DFT results

r2SCAN gives InAl₂NAs₂ in P3m1, #156 a volume of 20.1 Å³ per atom.

LDA gives YGaAl₃N₅ in Imm2, #44 (+0.5% biaxial strain parallel to (100)) a volume of 11.8 Å³ per atom.

HSE06 predicts that FeCoTe₂ in P3̄m1, #164 has a volume of 17.6 Å³ per atom.

r2SCAN predicts that WZn2Ga in P4/mmm has a volume of 14.3 Å³ per atom.

r2SCAN predicts that LiBSnO₄ in I4̄, #82 has a volume of 11.1 Å³ per atom.

N12 predicts that ordered Si₁.₇₅Ge₁.₂₅P₄ in P1, #1 has a volume of 20.3 Å³ per atom.

HSE06 gives LiSeSbS in Pm, #6 a volume of 23.6 Å³ per atom.

As measured, MnAlGe (P4/nmm) has a volume of 15.15 Å³/atom (diffraction). PBEsol gives MnAlGe in Pnma, #62 a volume of 12.8 Å³ per atom.

r2SCAN predicts that Pt4S7Te in R3m has a volume of 21.8 Å³ per atom.

In experiments on SnS (Pnma), the volume is 24.31 Å³/atom (diffraction). PBEsol predicts that orthorhombic SnS in Pnma, #62 (remark: doubtful: it relaxed to a cell whose proportions differ from the given one's by over 8%) has a volume of 23.4 Å³ per atom.

SevenNet-0 (machine-learned potential) predicts that ordered Ba₀.₂₅Sr₀.₇₅O in Pm3̄m, #221 (-2% biaxial strain parallel to (001)) has a volume of 18.4 Å³ per atom.

PBEsol+D3(BJ) predicts that CsNaHgSe₂ in I4̄m2, #119 has a volume of 27.7 Å³ per atom.

r2SCAN predicts that Ag₂HgSnSTe₃ in Cm, #8 (2 GPa) has a volume of 29.9 Å³ per atom.

HISS+SOC gives MgCd₂HgSeTe₃ in Cm, #8 a volume of 32.7 Å³ per atom.

SevenNet-l3i5 (machine-learned potential) predicts that CaRhNiSi₂ in I4̄m2, #119 has a volume of 16.2 Å³ per atom.

PET-OMAD-S (machine-learned potential) predicts that In3BN2P2 in P-4m2 (-1.5% biaxial strain in the (001) plane) has a volume of 16.3 Å³ per atom.